Calculated properties

Formula; Symmetry; System; experiment; Theory; Remark; Result
SrAt2; P-3m1; -; -; r2SCAN+D3(BJ); -; conduction-band effective mass 0.23 m_0
ordered LiSn0.5Ge0.5Te2; No. 8; -; -; r2SCAN; doubtful: it relaxed to a cell whose proportions differ from the given one's by over 8%; mean atomic volume 32 Å^3/atom
IrCoAl2; P4/mmm; -; -; r2SCAN; -; "density of states within about 0.2 eV of the Fermi energy 0.211 states/eV per atom; mean Fermi speed 6.401 10⁵ m/s; near-E_F spin polarization 39.62 %; max. atomic spin moment m_s 0.624 μ_B"
ordered Cd0.2Hg0.6Zn0.2Te; No. 160; -; -; MACE-MPA-0+D3(BJ) (machine-learned potential); without LO-TO splitting; ω_max(Γ) 170 cm^-1
In2CoNi9; No. 123; -; -; r2SCAN; -; "volumetric mass density 9.407 g/cc; mean nearest-neighbor separation 2.507 angstrom; unit cell dimension a 3.643 angstrom; unit-cell parameter c 10.86 angstrom; mean distance between the indium site and the 12 closest atoms 2.616 angstrom"
B1 AlN; -; uniaxial strain ε = -0.75% along [001]; -; rVV10; -; conduction-band effective mass 0.39 m_0
Na6H2ClF3; No. 8; -; -; r2SCAN; -; mean atomic volume 14 Å^3/atom
LaIrGe2; Cmcm; -; -; LDA; -; density of states within about 0.2 eV of the Fermi energy 0.527 states/eV per atom
Zr6RuRh; No. 139; ε_biax = -3.6% in the (001) plane; -; PBEsol; -; "density of states within about 0.2 eV of the Fermi energy 0.939 states/eV per atom; strain energy 29.68 meV per atom; avg. in-plane stress (+ = tension) -6.376 GPa"
CdBi2S4; R-3m; -; -; LDA; -; mean atomic volume 23 Å^3/atom
K2PdH6; No. 225; -; -; HSE06; -; bulk elastic modulus 16 GPa
hcp Co; No. 194; uniaxial strain ε = -1.6% along [1-100]; unstrained Co (P63/mmc): ordered moment = 1.71 μB (powder, for Co); HISS; -; "density of states within about 0.2 eV of the Fermi energy 0.481 states/eV per atom; near-E_F spin polarization -58.68 %; max. atomic spin moment m_s 2.097 μ_B"
Mg2TiO4; I4/mmm; -; Mg2TiO4 (Fd-3m): formation enthalpy = -2164 kJ/mol (298 K); LDA; doubtful: it includes the strain energy of another functional's geometry; heat of formation -2.8 eV atom⁻¹
USbTe; No. 129; -; ordered moment = 1.93 μB (tetragonal P4/nmm, single crystal, for U, magnetization); LDA; -; "density of states within about 0.2 eV of the Fermi energy 2.676 states/eV per atom; near-E_F spin polarization 88.62 %; max. atomic spin moment m_s 2.199 μ_B"
Cs2SiH6; No. 225; -; -; PBEsol; -; conduction-band effective mass 0.42 m_0
Zr3Ti2Si3; No. 63; -; -; PET-OMat-S (machine-learned potential); without LO-TO splitting; ω_max(Γ) 452 cm^-1
Fe2Rh3Ge; No. 164; -; -; r2SCAN; -; heat of formation -0.3 eV atom⁻¹
CrTi2NbN4; No. 8; parallel spin configuration; -; OFR2; -; "density of states within about 0.4 eV of the Fermi energy 0.401 states/eV per atom; near-E_F spin polarization -5.18 %; max. atomic spin moment m_s 2.296 μ_B"
ordered Cd0.4Hg0.6S0.4Te0.6; No. 8; -; -; r2SCAN; -; "volumetric mass density 6.772 g/cc; mean nearest-neighbor separation 2.673 angstrom; unit cell dimension a 23.21 angstrom; b-axis length 4.461 angstrom; unit-cell parameter c 6.259 angstrom; interaxial angle β in the conventional cell 105.5 deg"
Cs2LiBiCl6; Fm-3m; on the lattice of Cs2LiInCl6; -; r2SCAN; -; bulk elastic modulus 35 GPa
MnNiP; P4/nmm; -; -; MACE-MPA-0 (machine-learned potential); -; "single-crystal elastic constant C44 66.99 GPa; Poisson's ratio from the Hill-averaged bulk and shear moduli 0.277; polycrystalline longitudinal sound velocity 5.720 km/s; polycrystalline shear wave velocity 3.175 km/s; Debye temperature Θ_D from the average sound velocity 466.4 K"
BaLaCuS2Se; No. 63; ε_biax = +3% in the (100) plane; -; HSE06; -; theoretical bandgap 2.0 eV
ordered Sn0.1875Ge0.75Si0.0625; No. 160; -; -; r2SCAN; -; heat of formation 0.1 eV atom⁻¹
InGa3P4; P3m1; -3% biaxial strain in the (10-10) plane; -; rev-vdW-DF2; -; conduction-band effective mass 0.18 m_0